DFT results

Within r²SCAN, Hf substituting for La in LaLuO3 (space group Pnma) (1 in 8) is found to have a theoretical widest gap in the density of states around E_F of 4.054 eV and a theoretical highest occupied to lowest unoccupied eigenvalue gap of 0.240 eV. Measurements on LaLuO3 (Pnma) find an optical gap of 5.6 eV (at an unstated temperature, on a single crystal).
A neutral Au monovacancy (V_Au) in AuCu2InS4 (space group I-42m) (32-atom cell) was studied in HSE06 (remark: doubtful: the average over energy may be far from the value at the Fermi level itself, and can even change the other way), where its electronic DOS in a window of about ±0.4 eV centered on the Fermi energy equals 0.513 states/eV per atom.
Within rev-vdW-DF2, PtTa2S6 (space group C2/m) is found to have an average volume per atom of 19 Å³/atom.
Within rMS-RPBEl, the (010) surface of Cs2PbSbH (space group P2_1/m) (9.3 Å film) is found to have an ionisation energy of 2.4 eV.
The (010) surface of Nb3MoCN2 (space group Immm) (10.9 Å film) was studied in r²SCAN, where its nearest-neighbor distance averaged over all atoms equals 2.118 Å, its separation of the film's two opposite outermost atomic planes equals 9.139 Å and its shortest interatomic contact equals 2.052 Å.
Neutral antisite As on the Ga sublattice (As_Ga) (site 1 of 7) in Ga7P3As4 (space group R3m) (42-atom cell, from the pure elements) was studied in r²SCAN, where its formation enthalpy equals 2.6 eV.
Within r²SCAN, the (010) surface of Ag2MnCr2S6 (space group C2/m) (5.1 Å film) (remark: doubtful: the run may have ended in a false, metastable or unconverged electronic or spin state) is found to have a CBM depth below vacuum of 5.0 eV.
The (101) surface of rutile SnO2 (space group P4_2/mnm) (13.3 Å film) was studied in HSE06, where its nearest-neighbor distance averaged over all atoms equals 2.026 Å, its separation of the film's two opposite outermost atomic planes equals 12.24 Å and its shortest interatomic contact equals 1.959 Å.
Within HSE06, the (010) surface of Ba4SbBr5 (space group C2/m) (4.9 Å film) is found to have a nearest-neighbor distance averaged over all atoms of 3.241 Å, a separation of the film's two opposite outermost atomic planes of 3.832 Å and a shortest interatomic contact of 3.202 Å.
Substitutional Nb on the W site (Nb_W) in WSi4C5 (space group R3m) (1 in 4) was studied in r²SCAN+SOC, where its electronic DOS in a window of about ±0.4 eV centered on the Fermi energy equals 0.195 states/eV per atom.
Within GW (G0W0 from r²SCAN), the (010) surface of HfSiC2 (space group Pmc21) (12.4 Å film) is found to have a theoretical minimum direct band gap of 1.092 eV.
The (100) surface of CaLaZn (space group I4mm) (9.0 Å film) was studied in WC, where its electronic DOS in a window of about ±0.2 eV centered on the Fermi energy equals 1.142 states/eV per atom.